Simulation summary

Crystal & Space group & Case & Theory & Remark & Calculated band gap [eV] & lab value \\
\hline
GaAl$_2$P$_3$ & P3m1, no. 156 & - & GW (G0W0 from PBE) & - & 2.2 & - \\
BaSrTi2O6 & Cm & - & PBEsol & - & 2.3 & Ba0.5Sr0.5TiO3 (alloy, Pm-3m): optical gap = 3.2 eV (film, spin-coated at 8000 rpm on Si, annealed at 850 C, Tauc plot from reflectance) \\
Cd$_2$ZnS$_3$ & P3m1, no. 156 & - & HSE06@PBE & - & 2.1 & - \\
Ga$_5$AlP$_6$ & Cm, no. 8 & under biaxial strain of +1.5% in the (001) plane & PBEsol & - & 1.2 & - \\
Si2N2O & Cmc21 & +2.4% biaxial strain in the (010) plane & HSE06@PBE & - & 6.1 & - \\
Pb$_2$HfTiO$_6$ & Pmm2, no. 25 & - & PBEsol & - & 2.3 & - \\
cubic GaN & - & +0.75% [001] uniaxial strain & GW (G0W0 from PBE) & - & 2.4 & unstrained GaN (zincblende, F-43m): band gap = 3.3 eV (0 K, direct) \\
ordered VS$_{1.5}$Se$_{0.5}$ & - & 2D form, biaxially strained in plane by +1% & HSEsol & doubtful: the run may have ended in a false, metastable or unconverged electronic or spin state & 0.8 & - \\
ordered Ga$_{0.5}$Al$_{0.5}$N & P4/mmm, no. 123 & - & PBE0@PBE & - & 3.1 & - \\
trigonal Te & P3$_1$21, no. 152 & under biaxial strain of +1.5% in the (11$\bar{2}$0) plane & LDA & - & 0.0 & unstrained Te (P3121): band gap = 0.33 eV (bulk) \\
Cd3Be3S5Se & P3m1 & +1% uniaxial strain along [0001] & HSE06@PBE & - & 2.5 & - \\
Si$_5$P$_6$O$_{25}$ & R$\bar{3}$, no. 148 & under biaxial strain of +1.2% in the (0001) plane & HSE06@PBE & - & 7.5 & - \\
cubic SrTiO$_3$ & - & - & GW (G0W0 from PBEsol) & - & 3.4 & band gap = 3.2 eV (298 K) \\
In2Al2As3P & Pmm2 & - & HSEsol & - & 1.6 & - \\
cubic LaAlO3 & Pm-3m & - & optB86b-vdW & - & 3.6 & LaAlO3 (R-3c): band gap = 5.6 eV (single crystal, optical measurement) \\
Hf$_3$SiO$_8$ & Immm, no. 71 & -0.8% [010] uniaxial strain & mBJ & - & 4.7 & - \\
Ti3NiSi4 & Pmm2 & - & PBE & - & 0.0 & - \\
Zn$_2$HfSnO$_6$ & R3, no. 146 & under biaxial strain of +1.6% in the (11$\bar{2}$0) plane & PBE0@PBE & - & 5.1 & - \\
ordered In$_{0.5}$Sc$_{0.5}$N & P$\bar{4}$m2, no. 115 & - & GW (G0W0 from PBE) & - & 2.1 & - \\
anatase HfO$_2$ & - & - & GW (G0W0 from PBEsol) & - & 6.5 & HfO2 (phase not stated): band gap = 5.8 eV (approximate value) \\
ordered Mg$_{0.5}$Zn$_{0.5}$O & Cm, no. 8 & - & HSE06@PBE & - & 3.6 & Mg0.5Zn0.5O (alloy): band gap = 4.5 eV (film, metastable solid solution) \\
ZnCdTe2 & P3m1 & -2.25% uniaxial strain along [11-20], other dimensions held & optB88-vdW & - & 0.5 & - \\
Zr$_2$CuAuIn & Cmmm, no. 65 & - & AM05 & - & 0.0 & - \\
AlGeSiO$_6$ & P2, no. 3 & - & LAK & - & 0.0 & - \\
ThRu$_2$Ge$_2$ & I4/mmm, no. 139 & +1.6% strain along the [110] axis, no transverse cell relaxation & r²SCAN+rVV10 & - & 0.0 & - \\
AlB7N6P2 & Cm & - & PBE+D3(BJ) & - & 0.6 & - \\
HgInGaSe$_4$ & Aem2, no. 39 & - & HSE06@PBE & - & 1.1 & - \\
ordered AlP$_{0.25}$As$_{0.75}$ & Pmm2, no. 25 & under biaxial strain of +0.75% in the (001) plane & HSE06@PBE & - & 2.0 & - \\
AsTaO$_4$ & Pnna, no. 52 & - & PBE0 & - & 5.0 & - \\
WNbS$_2$Te$_2$ & P$\bar{6}$m2, no. 187 & - & PBEsol & - & 0.0 & - \\
CaSc$_2$Si$_2$O$_8$ & P$\bar{3}$c1, no. 165 & under biaxial strain of -1.6% in the (0001) plane & PBE & - & 4.8 & - \\
cubic BaTiO$_3$ & Pm$\bar{3}$m, no. 221 & +4.5% [001] uniaxial strain & HSE06 & - & 3.0 & unstrained BaTiO3 (Pm-3m): band gap = 3.41 eV (thermal gap from high-temperature equilibrium conductivity (above 600 C), conductivity minimum vs PO2) \\